Al3NiTa2 [P63/mmc, no. 194], external pressure of 5 GPa / r²SCAN / unit-cell edge length a: 5.042 Å / lattice parameter c: 7.741 Å / ρ: 9.772 g/cm3 / nearest-neighbor distance averaged over all atoms: 2.557 Å / shortest bond length from Ta to its first coordination sphere: 2.817 Å / distance from Ta to its farthest first-shell neighbor: 3.096 Å
PbCdSSe [P3m1], on the lattice of PbHgSSe / HSEsol / calculated minimum vertical band gap: 2.017 eV
C2MoW [Pmm2, no. 25] / HSE / calculated band gap: 0.00 eV [experiment: C2MoW (hexagonal, P-6m2): band gap 0 eV (a metal, no gap)]
Al2SiZr [I4/mmm, no. 139] / HISS+SOC (remark: without LO-TO splitting) / highest optical phonon frequency at Γ: 349 1/cm
CdMgSTe [P3m1, no. 156], uniaxially strained by +0.5% along [0001] / PBEsol+D3(BJ) (remark: without LO-TO splitting) / highest optical phonon frequency at Γ: 360 1/cm
KLaRbS2Te2Y [P2/m, no. 10] / GGA-PBEsol / mean high-frequency relative permittivity: 5.712 / n∞ (orientational average): 2.390
AgCuInTe4Tl [I-4, no. 82] / GGA-PBEsol / second-order elastic constant C44: 22.17 GPa / Hill-averaged Poisson ratio: 0.346 / speed of sound (longitudinal, polycrystalline): 3.177 km s⁻¹ / isotropic aggregate VS: 1.542 km s⁻¹ / ΘD (elastic): 162.8 K
Ca2FP [Pmmn, no. 59], ε_biax = +3% in the (001) plane / r²SCAN / energy relative to the unstrained structure: 12.30 meV/atom / average in-plane stress (σxx + σyy)/2 (tensile > 0): 2.929 GPa
Ba3CoN2O [P4/mmm, no. 123] / SevenNet-0 (machine-learned potential) / frequency of the lowest Γ-point optical mode (negative values denote imaginary frequencies): -92.59 1/cm
BaCa2Pb3S6 [C2/m, no. 12] / WC / hole effective mass mh* harmonically averaged over directions: 0.329 m0 / highest Γ-point phonon frequency of the simulation cell: 253.7 1/cm / formation energy referenced to the R-3m phases of CaPbS2 and BaPbS2: 13.88 meV/atom
CdNiSe4Sn [I-4, no. 82], using the CdZnSnSe4 cell parameters / r²SCAN (remark: doubtful: the run may have ended in a false, metastable or unconverged electronic or spin state; without LO-TO splitting) / highest optical phonon frequency at Γ: 228 1/cm
BeCdGeS4 [I-4, no. 82] / HSE / me*: 0.25 m0
KMg4Sb3 [R-3m, no. 166], ε_biax = +3% in the (0001) plane / GW (G₀W₀@r2SCAN) / calculated band gap: 1.47 eV
IrNiSrZn [R3m, no. 160] / BEEF-vdW / heat of formation: -0.25 eV per atom
HfO6Pb2Ti [Imm2, no. 44], external pressure of 4 GPa / HISS+SOC / frequency of the lowest Γ-point optical mode (negative values denote imaginary frequencies): 52.27 1/cm
Cd2Zn3S2Se3 [R3m], +2% biaxial strain in the (11-20) plane, other dimensions held / DFT-LDA / calculated band gap: 0.48 eV
AgAsSi [R3m, no. 160] / GGA-PBEsol / heat of formation: 0.12 eV per atom
Se4VY [I41/a, no. 88] / GGA-PBEsol / frequency of the lowest Γ-point optical mode (negative values denote imaginary frequencies): 35.57 1/cm
H4KNaRb2 [Cmmm, no. 65] / rev-vdW-DF2 / me*: 0.51 m0
HfRh3B [Pm-3m] / mBEEF / cell volume per atom: 13.5 Å³ per atom
As2SSe2 [R-3m, no. 166], ε_biax = -2.25% in the (0001) plane / SevenNet-l3i5+D3(BJ) (machine-learned potential) / energy relative to the unstrained structure: 6.096 meV/atom / average in-plane stress (σxx + σyy)/2 (tensile > 0): -1.689 GPa
Mo3S8W [P-6m2, no. 187] / HSE06+D3(BJ) / me*: 0.51 m0
S2Se4Sn3 [P3m1, no. 156] / rVV10 / unit-cell edge length a: 3.869 Å / lattice parameter c: 17.95 Å / ρ: 5.253 g/cm3 / nearest-neighbor distance averaged over all atoms: 2.721 Å
Se2V3 [I4/mmm, no. 139] / rVV10 / heat of formation: -0.46 eV per atom
PbTi4O9 [C2] / DD-PBE0 / calculated band gap: 4.69 eV
AuRb [Fm-3m, no. 225] / ωB97X / calculated minimum vertical band gap: 6.354 eV
3R-AgAlO2 / PET-OMat-S (machine-learned potential) / cell volume per atom: 11.4 Å³ per atom [experiment: AgAlO2 (P63/mmc): volume 11.09 Å³/atom (diffraction)]
Ca2CdSe4Zn [Amm2, no. 38] / GGA-PBEsol / me*: 0.19 m0
AsGaIn2Sb2 [I-4m2, no. 119] / HSE / heat of formation: -0.26 eV per atom
moncheite (PtTe2), +2.25% [1-100]/[11-20] shear strain / HSEsol / density of states N(E) averaged over approximately EF ± 0.2 eV: 0.307 states/eV per atom / ⟨vF⟩: 5.764 10⁵ m/s / energy relative to the unstrained structure: 2.410 meV/atom / τ_shear: 1.411 GPa
IrNb3Ru4 [I4/mmm, no. 139] / SevenNet-0 (machine-learned potential) / frequency of the lowest Γ-point optical mode (negative values denote imaginary frequencies): -49.75 1/cm
Sb2Ti6Zn [P-62m, no. 189] / HSE / heat of formation: -0.41 eV per atom